Ba2Cs2O3 [R-3m] by DFT-r2SCAN → volume per atom 26.4 Å^3/atom
CdGeP2 chalcopyrite by DFT-r2SCAN → volume per atom 22.4 Å^3/atom; vs measured: volume 22.15 Å³/atom (diffraction)
SOF9As [Pnma] by r²SCAN+rVV10 → volume per atom 13.2 Å^3/atom; vs measured: volume 14.15 Å³/atom (diffraction)
Cu3CaGe4O12 [Im-3] by r²SCAN+U → volume per atom 9.4 Å^3/atom
Pt2Bi2O7 pyrochlore by DFT-HSE06 → volume per atom 12.7 Å^3/atom; vs measured: volume 12.68 Å³/atom (diffraction)
CaIn [I4/mmm] by r²SCAN+rVV10 → volume per atom 27.8 Å^3/atom
VGa2O4 [Imma] by r²SCAN+U → volume per atom 10.4 Å^3/atom
AgNa2P [Cmcm] by DFT-r2SCAN → volume per atom 21.5 Å^3/atom